Simulation summary

Q: What does DFT-PBEsol give for TaRuIrCo (space group Pmmm)?
A: The density of states within about 0.2 eV of the Fermi level is 0.847 states/eV per atom and the mean Fermi velocity is 3.942 10⁵ m/s.

Task: estimate the DFT (r2SCAN) result for NbTi3Si2Ge2 (space group Pmmm) (-2% axial strain in the [001] direction).
Answer: density of states within about 0.2 eV of the Fermi level 0.528 states/eV per atom, energy relative to the unstrained cell 2.691 meV/atom and uniaxial stress, positive in tension -2.757 GPa

Task: estimate the DFT (r2SCAN) result for Li3AuI4 (space group I4/mmm).
Answer: density of states within about 0.2 eV of the Fermi level 0.086 states/eV per atom

Q: What does WC give for Ti2HfCN2 (space group P3m1) (ε_biax = +2% in the (0001) plane)?
A: The density of states within about 0.2 eV of the Fermi level is 0.367 states/eV per atom.

Q: What does DFT-PBEsol give for CoAgAl2 (space group P4/mmm)?
A: The density of states within about 0.2 eV of the Fermi level is 0.350 states/eV per atom, the spin polarisation near the Fermi level is 4.14 %, the shear modulus (Hill average) is 64.16 GPa, the Young's modulus (Hill average) is 166.7 GPa, the elastic constant C11 is 243.2 GPa and the elastic constant C12 is 79.65 GPa.

Task: estimate the DFT-PBEsol result for InAlPBi (space group R3m) (-4.5% biaxial strain in the (0001) plane, other dimensions held).
Answer: density of states within about 0.2 eV of the Fermi level 0.039 states/eV per atom, energy relative to the unstrained cell 51.58 meV/atom and mean in-plane stress, positive in tension -7.109 GPa

Task: estimate the DFT-PBE result for CuIn4 (space group I4/mmm) (+3% axial strain in the [001] direction).
Answer: density of states within about 0.2 eV of the Fermi level 0.422 states/eV per atom and uniaxial stress, positive in tension 0.512 GPa

Task: estimate the DFT-PBEsol result for ordered PdGe0.5Si0.5 (space group P21).
Answer: density of states within about 0.2 eV of the Fermi level 0.295 states/eV per atom

Task: estimate the DFT-PBEsol result for TaMoIr3Co3 (space group Amm2) (ε_biax = -1.5% in the (010) plane).
Answer: density of states within about 0.2 eV of the Fermi level 0.711 states/eV per atom, energy relative to the unstrained cell 11.93 meV/atom and mean in-plane stress, positive in tension -9.617 GPa

Q: What does DFT-PBEsol give for Zr3Pt (space group P63/mmc)?
A: The density of states within about 0.2 eV of the Fermi level is 1.080 states/eV per atom.

Q: What does WC give for BaPbH6 (space group R-3m) (pressurized to 12 GPa) (remark: doubtful)?
A: The density of states within about 0.2 eV of the Fermi level is 0.017 states/eV per atom.

Q: What does PW91 give for WMo (space group Pmmm) (-4.5% biaxial strain in the (100) plane, other dimensions held)?
A: The density of states within about 0.2 eV of the Fermi level is 0.546 states/eV per atom.

Task: estimate the DFT (r2SCAN) result for HfWGa6 (space group C2/m).
Answer: density of states within about 0.2 eV of the Fermi level 0.272 states/eV per atom

Q: What does DFT (LDA) give for TaNbV3Mn (space group R3m)?
A: The density of states within about 0.2 eV of the Fermi level is 0.513 states/eV per atom.

Task: estimate the DFT-PBEsol result for ScN (space group P63/mmc) (relaxed from P63/mmc).
Answer: density of states within about 0.2 eV of the Fermi level 0.091 states/eV per atom and energy relative to the rocksalt structure 253.9 meV/atom

As measured, unstrained CoFe (Pm-3m) has an ordered moment of 2.9 μB (for Fe, ordered alloy, neutron diffraction and magnetometer).
Q: What does DFT-PBEsol give for CoFe (space group Amm2) (ε_biax = -1.2% in the (100) plane)?
A: The density of states within about 0.2 eV of the Fermi level is 0.941 states/eV per atom, the spin polarisation near the Fermi level is -58.73 %, the largest spin moment on one atom is 2.579 μB and the mean in-plane stress, positive in tension is -5.346 GPa.

Task: estimate the DFT (r2SCAN) result for Nb2CP (space group Pmc21) (pressurized to 4.5 GPa).
Answer: density of states within about 0.2 eV of the Fermi level 0.511 states/eV per atom

Task: estimate the MS2 result for Ta3SiC4 (space group P-43m) (sheared by +2.25% between the [001] and [110] axes).
Answer: density of states within about 0.2 eV of the Fermi level 0.518 states/eV per atom

Q: What does DFT-PBEsol give for Hf2V2CN3 (space group C2/m) (ε_biax = +3% in the (100) plane)?
A: The density of states within about 0.2 eV of the Fermi level is 0.567 states/eV per atom, the energy relative to the unstrained cell is 29.17 meV/atom and the mean in-plane stress, positive in tension is 14.61 GPa.

Q: What does MS2 give for L10 PtZn (space group P4/mmm) (pressurized to 12 GPa)?
A: The density of states within about 0.2 eV of the Fermi level is 0.209 states/eV per atom and the mean Fermi velocity is 11.91 10⁵ m/s.

Task: estimate the DFT (r2SCAN) result for W3Mo4 (space group R3m) (+1.5% uniaxial strain along [0001]).
Answer: density of states within about 0.2 eV of the Fermi level 0.480 states/eV per atom

In experiments on unstrained PtFe (P4/mmm), the ordered moment is 2.8 μB (for Fe).
Q: What does DFT-PBE give for PtFe (space group Pm-3m) (on the lattice of NiFe)?
A: The density of states within about 0.2 eV of the Fermi level is 1.297 states/eV per atom, the mean Fermi velocity is 3.695 10⁵ m/s, the spin polarisation near the Fermi level is -47.96 % and the largest spin moment on one atom is 2.531 μB.

Q: What does DFT-PBEsol give for InSn3 (space group Fm-3m) (+0.8% axial strain in the [111] direction)?
A: The density of states within about 0.2 eV of the Fermi level is 0.584 states/eV per atom, the energy relative to the unstrained cell is 0.214 meV/atom and the uniaxial stress, positive in tension is 0.050 GPa.

Q: What does DFT (LDA) give for ZnNiPCl (space group I-4m2) (at 6 GPa)?
A: The density of states within about 0.2 eV of the Fermi level is 0.539 states/eV per atom.